Simulation summary

MgBe2N2 (space group P-3m1), +0.5% uniaxial strain along [0001] by TPSS → mean atomic volume 8 Å3/atom; vs lab value: unstrained MgBe2N2 (P-3m1): volume 7.70 Å³/atom (diffraction)
LaAuGa (space group P63/mmc, hexagonal) by PBEsol → incompressibility 80 GPa
AuCu3-type YIn3 (space group Pm-3m, cubic), (001)-plane biaxial strain: +1%, cell clamped out of plane by PET-OMat-S (machine-learned potential) → wavenumber of the lowest-lying optical phonon at the Brillouin zone centre (negative if imaginary) 82.51 1/cm
Ni2AgIn (space group Fm-3m, cubic) by LDA → enthalpy of formation 0.0 eV per atom
ScPd3 (space group Pm-3m), on the lattice of YPd3 by LDA → incompressibility 119 GPa
Ni3Si (space group Pm-3m), at 1.5 GPa by r2SCAN (remark: doubtful) → room-temperature resistivity 36 micro-ohm cm; vs lab value: Ni3Si (Pm-3m) at ambient pressure: resistivity 80 μΩ cm (295 K, lower end of the range 80–90 quoted in a review's table)
rock salt CaSe, at 1 gigapascals by HSE06 → calculated E_g^dir 3.971 eV; vs lab value: CaSe (NaCl structure, Fm-3m) at ambient pressure: smallest direct gap 4.9 eV (2 K, at X)
Ga3P2As (space group P3m1, trigonal) by PBEsol → shear modulus (VRH average) 49.79 GPa, polycrystalline Young's modulus (Hill) 123.6 GPa, elastic constant C11 154.7 GPa, elastic constant C12 47.01 GPa, elastic constant C13 37.28 GPa
CaPd2Si2 (space group I4/mmm, tetragonal) by MACE-MPA-0 (machine-learned potential) → mean atomic volume 18 Å3/atom
Ca2NCl (space group R-3m, rhombohedral) by PBEsol → shear modulus (VRH average) 42.07 GPa, polycrystalline Young's modulus (Hill) 103.7 GPa, elastic constant C11 135.2 GPa, elastic constant C12 38.10 GPa, elastic constant C13 30.82 GPa
AuPdIn (space group F-43m) by PET-MAD-S 1.6 (machine-learned potential) → elastic constant C11 97.65 GPa, elastic constant C12 110.5 GPa, elastic constant C44 -12.72 GPa
delafossite LaCuO2 (space group R-3m, rhombohedral) by PBEsol → calculated E_g^dir 2.399 eV
AlN by mBJ → average electron effective mass 0.34 m₀
wurtzite CdS (space group P63mc), at 1 GPa by PBEsol → relative volume variation -1.506 %
B2 RhAl (space group Pm-3m), -0.5% uniaxial strain along [111] by PBEsol → density of states within about 0.2 eV of the Fermi energy 0.257 states/eV per atom, ⟨v_F⟩ 5.272 10⁵ m/s, direction-averaged ω_p 4.928 eV, unscreened plasma energy in the basal plane 4.939 eV, c-axis Drude plasma frequency 4.905 eV, direction-averaged resistivity scaling figure of merit (ρ_0λ) 16.86 10⁻¹⁶ Ω m²
CuPt-ordered InGaP2 (space group R3m) by PBEsol → elastic constant C13 39.75 GPa, elastic constant C33 148.9 GPa, elastic constant C44 35.62 GPa, VRH Poisson's ratio 0.269, Vickers hardness predicted by an empirical model 6.036 GPa, aggregate compressional wave velocity V_P 5.301 km/s
rutile GeO2, -3.6% equibiaxial strain in (001) by PBE (remark: without LO-TO splitting) → maximum zone-center phonon frequency (no LO-TO splitting) 828 1/cm; vs lab value: unstrained GeO2 (rutile-type, P42/mnm): highest zone-centre phonon 873 cm⁻¹ (300 K, micro-Raman spectroscopy)
CaCN2 (space group R-3m, rhombohedral), -0.75% equibiaxial strain in (0001) by WC → wavenumber of the lowest-lying optical phonon at the Brillouin zone centre (negative if imaginary) 258.2 1/cm
ScInN2 (space group P3m1) by GW (G0W0@PBE) → calculated E_g^dir 2.191 eV
2H-ZnS, -1% equibiaxial strain in (0001) by HSE06@PBE → calculated E_g^dir 3.497 eV; vs lab value: unstrained ZnS (P63mc): band gap 3.87 eV
TiCd (space group P4/nmm, tetragonal), +3% equibiaxial strain in (001) by vdW-DF-C09 (remark: doubtful) → ΔE vs. the undeformed cell 13.43 meV atom⁻¹
rock salt PbTe (space group Fm-3m, cubic) by PBEsol → mean atomic volume 33 Å3/atom; vs lab value: volume 33.61 Å³/atom (298 K, diffraction)
rock salt LaAs (space group Fm-3m, cubic) by PBE (remark: doubtful) → density of states within about 0.2 eV of the Fermi energy 0.101 states/eV per atom
TiNbCo6 (space group P-6m2, hexagonal) by PBE → mean atomic volume 12 Å3/atom